Simulation summary

HfSnSe₂Te₂, 2D slab by hybrid DFT (HSE06) -> calculated energy band gap 0.0 eV
2H-ZnSe by r2SCAN+rVV10 (remark: doubtful: it includes the strain energy of another functional's geometry) -> relative energy vs. the sphalerite-type polymorph 4.72 meV/atom
MoSSe [P63mc] by PBE+D3(BJ) -> mean atomic volume 18 Å^3/atom
fluorite-type GeO₂ by DFT (r2SCAN) -> total energy with respect to the Fd-3m structure 499.6 meV/atom
PbZrO₃ [Amm2], (001)-plane biaxial strain: +1.2% by DFT-PBE -> strain energy 3.191 meV/atom, mean in-plane stress σ_∥ (positive = tensile) 2.885 GPa
InCu₂VF₇ [Imma] by PBE+U -> total magnetic moment per atom 0.3 Bohr magnetons per atom
orthorhombic PVO₄ [Cmcm], uniaxial [100] strain of -1.2% by DFT-PBE (remark: not the ground state) -> maximum first-shell V–neighbour separation r_max 2.105 Å, mean strain normal to the load axis 0.489 %
2H-AlP, uniaxial [11-20] strain of +2% by DFT-PBEsol -> mean atomic volume 21 Å^3/atom
CdAg₂Sn [Fm-3m], constrained to the ZnAg₂Sn lattice by DFT-PBEsol -> DOS near E_F (about ±0.2 eV) 0.307 states/eV per atom, mean Fermi velocity ⟨v_F⟩ 10.38 10⁵ m/s
TaMoS₃Se [P3m1], (0001)-plane biaxial strain: +1.6% by rev-vdW-DF2 -> DOS near E_F (about ±0.2 eV) 0.428 states/eV per atom, strain energy 7.106 meV/atom, mean in-plane stress σ_∥ (positive = tensile) 3.762 GPa
As₂Se₃, 2D slab, +0.8% in-plane biaxial strain by PBE+D3 -> strain energy 0.301 meV/atom, average in-plane stress σ_2D (+ tensile, − compressive) 0.229 N/m
CaMgAsBr [Pmm2] by r2SCANh -> calculated E_g^dir 2.175 eV
CsAuBr₃ [I4/mmm], constrained to the CsAuI₃ lattice by DFT (r2SCAN) -> average nearest-neighbour interatomic distance 2.814 Å, first-shell ⟨d⟩ at the Br site 2.462 Å
SnSiSe₄ [C2], (001)-plane biaxial strain: +0.5% by DFT-PBEsol -> mean atomic volume 31 Å^3/atom
Ni₂HgSn [P-3m1] by PET-OMat-S (machine-learned potential) -> K_0 108 GPa
Ta₂TiC₃ [P-3m1] by SevenNet-l3i5 (machine-learned potential) -> mean atomic volume 11 Å^3/atom
hexagonal GaN, constrained to the AlN lattice by GW (G0W0 from PBEsol) -> calculated energy band gap 3.8 eV [lab value: unstrained GaN (wurtzite, P63mc): band gap 3.51 eV (2 K)]
NaScHf₂O₆ [Pmm2], at 4.5 GPa by DFT-PBEsol -> unit-cell parameter a 3.937 Å, unit-cell edge length b 8.073 Å, c-axis length 4.086 Å, ρ 6.662 g/cm^3, average nearest-neighbour interatomic distance 2.059 Å, maximum first-shell Hf–neighbour separation r_max 2.130 Å
B₃NAsSb [P3m1] by PET-MAD-S 1.6 (machine-learned potential) -> wavenumber of the lowest-lying optical phonon at the Brillouin zone centre (negative if imaginary) -139.5 cm^-1
Mo₂S₂SeTe [P3m1], (0001)-plane biaxial strain: +1.2% by hybrid DFT (HSE06) -> calculated energy band gap 0.3 eV
ZrTaCu₂ [P4mm], at 4 GPa by DFT-PBE -> calculated energy band gap 0.0 eV
MoP [P-6m2], (0001)-plane biaxial strain: -2% by LAK -> DOS near E_F (about ±0.2 eV) 0.329 states/eV per atom, mean Fermi velocity ⟨v_F⟩ 6.969 10⁵ m/s
ZrSi5N8 [R-3m] by DFT (r2SCAN) -> calculated energy band gap 2.1 eV
Ag₂MnCrF₇ [Imma] by PBE+U -> mean atomic volume 15 Å^3/atom